Computed values

formula, space group, case, method, remark, result, observed
NaNCO, R3m, -, PBEsol, -, hole mass (harmonic mean over directions) 2.444 m_e, -
zinc blende boron monophosphide, F4̄3m, under 10 GPa, PBEsol, -, hole mass (harmonic mean over directions) 0.279 m_e; shear modulus (Hill average) 175.4 GPa; Young's modulus (Hill average) 409.7 GPa; elastic constant C11 389.8 GPa; elastic constant C12 113.7 GPa, "BP (F-43m) at ambient pressure: shear modulus = 136 GPa, Young's modulus = 324 GPa, C11 = 354 GPa (single crystal, picosecond interferometry at room temperature); BP (zincblende, F-43m) at ambient pressure: C12 = 100 GPa (298 K, Brillouin scattering)"
K₃BrO, Pm3̄m, -, GLLB-SC, -, hole mass (harmonic mean over directions) 1.644 m_e, -
lithium indate (LiInO₂), I4₁/amd, (001) plane strained biaxially by -1%, PBE+D3, -, "hole mass (harmonic mean over directions) 1.305 m_e; energy relative to the unstrained cell 1.622 meV/atom; mean in-plane stress, positive in tension -2.192 GPa", -
Ga2BP3, P3m1, -, PBEsol, -, hole mass (harmonic mean over directions) 0.240 m_e; shear modulus (Hill average) 65.28 GPa; Young's modulus (Hill average) 160.9 GPa; elastic constant C11 183.1 GPa; elastic constant C12 54.28 GPa, -
BeMoO4, I-4, -, optB86b-vdW, doubtful, hole mass (harmonic mean over directions) 2.426 m_e, -
ZrSiC₂, R3m, -, PBEsol, -, hole mass (harmonic mean over directions) 0.785 m_e, -
w-aluminium nitride, -, -, PBEsol, -, hole mass (harmonic mean over directions) 0.651 m_e; shear modulus (Hill average) 119.3 GPa; Young's modulus (Hill average) 299.0 GPa; elastic constant C11 379.9 GPa; elastic constant C12 137.2 GPa, "shear modulus = 135 GPa (isotropic average of measured elastic constants), Young's modulus = 330 GPa (commercial ceramic), C11 = 390 GPa (wurtzite), C12 = 149 GPa (wurtzite, 298 K)"
ordered Mg₀.₅Zn₀.₅S₀.₅Se₀.₅, Pmm2, "under biaxial strain of +2.4% in the (010) plane, other dimensions fixed", GLLB-SC, -, hole mass (harmonic mean over directions) 0.510 m_e, -
zinc blende boron nitride, -, (111) plane strained biaxially by +0.5%, WC, -, hole mass (harmonic mean over directions) 0.525 m_e, -
GaBP₂, P3m1, -, r²SCAN, -, hole mass (harmonic mean over directions) 0.319 m_e; shear modulus (Hill average) 84.27 GPa; Young's modulus (Hill average) 201.6 GPa; elastic constant C11 220.1 GPa; elastic constant C12 49.57 GPa, -
cubic cadmium difluoride, -, "under biaxial strain of +2.4% in the (001) plane, other dimensions fixed", MS2, doubtful, hole mass (harmonic mean over directions) 2.727 m_e, -
rhombohedral germanium(II) telluride, -, (0001) plane strained biaxially by +2%, PBE, -, "hole mass (harmonic mean over directions) 0.243 m_e; energy relative to the unstrained cell 5.985 meV/atom; mean in-plane stress, positive in tension 1.649 GPa", "GeTe (R3m): hole mass = 0.3 m_e (2e+20 carriers per cm³, density-of-states)"
2H-zinc monosulfide, -, (112̄0) plane strained biaxially by -3%, PBEsol, -, "hole mass (harmonic mean over directions) 0.448 m_e; shear modulus (Hill average) 32.37 GPa; Young's modulus (Hill average) 86.75 GPa; energy relative to the unstrained cell 16.18 meV/atom; mean in-plane stress, positive in tension -4.049 GPa", "unstrained ZnS (P63mc): hole mass = 1.4 m_e (along c, top), shear modulus = 33.3 GPa (single crystal), Young's modulus = 87.3 GPa (single crystal)"
aluminium antimonide (AlSb), F4̄3m, -, PBE+D3(BJ), -, hole mass (harmonic mean over directions) 0.183 m_e, hole mass = 0.4 m_e
antifluorite dirubidium telluride, Fm3̄m, -, PBE, doubtful, hole mass (harmonic mean over directions) 2.393 m_e, -
Cs₂NaYBr₆, Fm3̄m, in the unit cell of Cs₂NaYCl₆, PBE, doubtful, hole mass (harmonic mean over directions) 1.085 m_e, -
vacancy-ordered double perovskite cesium chlorostannate, Fm3̄m, "under biaxial strain of +1% in the (001) plane, other dimensions fixed", PBEsol, doubtful, hole mass (harmonic mean over directions) 1.751 m_e, -
O3-NaCoO2, R-3m, -, LDA (VWN), -, hole mass (harmonic mean over directions) 3.669 m_e, -
geikielite (magnesium titanium trioxide), -, -, LDA, doubtful, hole mass (harmonic mean over directions) 2.384 m_e, -
zinc-blende GaP, F-43m, +0.5% biaxial strain in the (001) plane, LDA, -, "hole mass (harmonic mean over directions) 0.193 m_e; energy relative to the unstrained cell 0.450 meV/atom; mean in-plane stress, positive in tension 0.719 GPa", "unstrained GaP (zincblende, F-43m): hole mass = 0.5 m_e (300 K)"
ordered Mg₀.₅Zn₀.₅O, P6̄m2, -, PBEsol+U, -, hole mass (harmonic mean over directions) 1.095 m_e, -
WZ indium monophosphide, -, -, PBE, -, hole mass (harmonic mean over directions) 0.162 m_e, "InP (P63mc): hole mass = 0.25 m_e (nanostructure, in the basal plane, magneto-photoluminescence up to 29 T)"
zinc-blende CdTe, F-43m, -3% uniaxial strain along [111], PBEsol, -, "hole mass (harmonic mean over directions) 0.163 m_e; energy relative to the unstrained cell 5.125 meV/atom; uniaxial stress, positive in tension -1.488 GPa", unstrained CdTe (F-43m): hole mass = 0.63 m_e